Calculated properties

SevenNet-0 (machine-learned potential) run on monoclinic Mg2ZnO3 [C2/m, No. 12], (001) in-plane biaxial strain of -2% finished: E(ε) − E(0) = 7.117 meV/atom, average in-plane stress (tensile positive) = -6.015 GPa
PBE run on LuIn3 [Pm-3m] finished: isotropic Poisson ratio (VRH) = 0.312, longitudinal acoustic velocity (polycrystalline average) = 3.135 km/s, polycrystalline shear wave velocity = 1.639 km/s, Debye characteristic temperature from elastic data = 187.8 K; vs observed: Debye temperature 151 K (AuCu3 type, single crystal, Bloch-Grüneisen fit to resistivity)
LDA run on alpha-tin [Fd-3m, No. 227], (001) in-plane biaxial strain of +1.5% (remark: without LO-TO splitting) finished: maximum zone-center phonon frequency (no LO-TO splitting) = 189 cm-1; vs observed: Sn (diamond cubic (alpha-Sn), Fd-3m): highest zone-centre phonon 198 cm⁻¹ (film, 300 K, Raman spectroscopy)
PET-OMat-S (machine-learned potential) run on rhombohedral In4AlP3Sb2 [R3m, No. 160] finished: K_0 = 49 GPa